First-principles data

- RhSn (space group C2/m): PET-MAD-S 1.6 (machine-learned potential) volume per atom 17.3 Å^3/atom [lab value: RhSn (P213): volume 16.90 Å³/atom (diffraction)]
- orthorhombic Ag12AuSb3 (space group Fmm2): DFT-HSE06 volume per atom 19.1 Å^3/atom
- Cs2RuF6 (space group Fm-3m): DFT-r2SCAN magnetic moment 0.22 Bohr magnetons per atom
- orthorhombic Mg6RhPt5 (space group Cmmm): PET-MAD-S 1.6 (machine-learned potential) compression modulus 115 GPa
- monoclinic HfSbS4 (space group C2/m): vdW-DF2 density of states N(E) averaged over approximately EF ± 0.2 eV 0.380 states/eV per atom
- hexagonal Zr3Pd2PtIn3 (space group P-62m): DFT-PBEsol (remark: without LO-TO splitting) highest-frequency Γ mode without LO–TO splitting 201 cm^-1
- AlB2-type TaB2 (space group P6/mmm): DFT-PBEsol volume per atom 9.0 Å^3/atom [lab value: volume 8.98 Å³/atom (diffraction)]
- rhombohedral NaBi2TaO6 (space group R3), R3 site ordering, fraction of unlike pairs = 46%: HSEsol (remark: doubtful: it includes the strain energy of another functional's geometry) energy per atom referenced to the R3-ordered phase with 100% unlike pairs 42.44 meV/atom
- Mg2Mn2S3Te (space group Cm), spins 120° spiral: DFT-PBEsol calculated E_gap 0.69 eV
- rhombohedral ScTi2MnO6 (space group R3): DFT-PBEsol magnetic moment 0.40 Bohr magnetons per atom
- tetragonal Sc5RhPd4 (space group P4/mmm), biaxially strained by -1% in the (100) plane: DFT-r2SCAN c-axis length 16.26 angstrom, theoretical density 7.151 g/cc, avg. NN distance rNN 2.827 angstrom, shortest center-to-vertex distance in the Rh coordination polyhedron 2.800 angstrom, largest Rh–ligand distance in the first coordination shell 2.800 angstrom, strain perpendicular to the (100) plane 1.010 %
- monoclinic YMnFeSi2 (space group C2): PBEsol+DMFT calculated E_gap 0.00 eV
- SnV2O6 (space group C2/c): DFT-HSE06 threshold energy for strong absorption (10 per micrometer) 1.165 eV, spectral reflectance at 589 nm 30.06 %, RI at 589 nm 2.927, optical extinction coefficient at a wavelength of 589 nm 1.148, RI at 193 nm 2.050, optical extinction coefficient at a wavelength of 193 nm 1.290
- hexagonal Hf3ZrC2S2 (space group P-6m2), P-6m2 site ordering, fraction of unlike pairs = 20%: DFT-r2SCAN theoretical density 9.920 g/cc, avg. NN distance rNN 2.381 angstrom, unit-cell parameter a 3.386 angstrom, c-axis length 24.10 angstrom
- orthorhombic PbSi5Ge6 (space group C222): DFT-PBEsol volume per atom 22.8 Å^3/atom
- rhombohedral RuAgF6 (space group R-3), -1.2% [0001] uniaxial strain: DFT-PBEsol magnetic moment 0.38 Bohr magnetons per atom
- orthorhombic In (space group Immm): DFT-PBEsol density of states N(E) averaged over approximately EF ± 0.4 eV 0.453 states/eV per atom
- La2Zr2O7 (space group C2/m): evGW0@r²SCAN calculated minimum direct energy gap 6.099 eV
- paramontroseite VO2 (space group Pnma), -1% uniaxial strain along [001]: DFT-HSE06 highest spin magnetic moment among all atomic sites 0.815 μB
- trigonal NbWCo10 (space group P312), at 1.5 gigapascals: DFT-PBEsol volume per atom 11.1 Å^3/atom
- YNi4Cd (space group F-43m), -1% biaxial strain in the (001) plane: PET-OMat-S (machine-learned potential) strain energy 1.826 meV/atom, mean in-plane stress (negative in compression) -2.059 GPa
- trigonal TiSnPtSe6 (space group P3m1), +1% [1-100] uniaxial strain: r²SCAN+rVV10 density of states N(E) averaged over approximately EF ± 0.2 eV 0.153 states/eV per atom
- orthorhombic CeAl (space group Cmcm): DFT-PBEsol Fermi-surface average of vF 1.770 10⁵ m/s
- W2Ta2C3 (space group C2/m): DFT-PBEsol ΔEf -0.38 eV/atom
- monoclinic C6H18BGaO (space group P21/c): r²SCAN+D3(BJ)-ATM (remark: doubtful: the cell isn't fully relaxed) hole effective mass (harmonic mean over directions) 4.281 m_e
- tetragonal TiCu2Ga5 (space group I4/mmm): MS-PBEl density of states N(E) averaged over approximately EF ± 0.2 eV 0.281 states/eV per atom
- triclinic C4H4O2 (space group P-1): r²SCAN+D3(BJ) lowest Γ-point phonon frequency excluding acoustic modes (imaginary reported as negative) 66.11 cm^-1
- monoclinic HfAu4Hg (space group C2/m): MACE-MPA-0 (machine-learned potential) (remark: doubtful: it relaxed to a cell whose proportions differ from the given one's by over 8%; without LO-TO splitting) highest-frequency Γ mode without LO–TO splitting 142 cm^-1
- hexagonal Hf3InN2 (space group P63/mmc), at 16 gigapascals: PET-OMAD-S (machine-learned potential) volume per atom 13.6 Å^3/atom
- Hf2Pt2GaBi (space group Pmn21): PET-OMat-S (machine-learned potential) volume per atom 21.5 Å^3/atom
- TaTiS2Se2, two-dimensional structure: DFT-HSE06 (remark: doubtful) magnetic moment 0.17 Bohr magnetons per atom
- rhombohedral GdAgAl4Ge2 (space group R-3m): SevenNet-l3i5 (machine-learned potential) compression modulus 83 GPa